Computed values

1. Ba₂AcBiO₆ (space group Fm3̄m, no. 225): r2SCAN electronic permittivity by r2SCAN 4.34
2. L21 Ni₂CoGa: r2SCAN shear modulus 43 GPa, Young's modulus 120 GPa
3. BaPdF6 (space group R-3m): r2SCAN energy of formation -2.61 eV per atom
4. TlAuSe (space group Cmcm, no. 63): PBEsol net moment 0.00 μB per atom
5. BaSe (space group Pm3̄m, no. 221): HSEsol volume 30.1 Å³ per atom [measured: BaSe (Fm-3m): volume = 35.94 Å³/atom (diffraction)]
6. K₂Mn₂V₉O₁₇ (space group P1, no. 1): r2SCAN+U (remark: the magnetic order is undecided) net moment 0.23 μB per atom
7. LiFeF4 (space group Cmc21): r2SCAN+U volume 11.8 Å³ per atom
8. YOs₂Ge₂ (space group I4/mmm, no. 139): r2SCAN energy of formation -0.43 eV per atom
9. Hf₅GaTe₂ (space group I4/mcm, no. 140): r2SCAN+rVV10 volume 20.2 Å³ per atom
10. SrEu₂Cl₆ (space group Immm, no. 71): r2SCAN (remark: the magnetic order is undecided) largest atomic moment 6.91 μB, magnetisation 0.64 T, lead of parallel spins over the best other order 0.0 meV per magnetic atom
11. Y₂Pd₂In (space group P4/mbm, no. 127): r2SCAN density 7.63 g/cm³, energy above competing phases -12 meV/atom, cohesive energy 4.69 eV/atom, states at Fermi level 0.51 per eV per atom
12. Rb₂O (space group Pnma, no. 62): r2SCAN+rVV10 density 4.51 g/cm³, energy above competing phases 7 meV/atom, cohesive energy 2.62 eV/atom [measured: Rb2O (Fm-3m): cohesive energy = 2.58 eV per atom (heats of formation); Rb2O (cubic, Fm-3m): density = 4 g/cm³ (298 K)]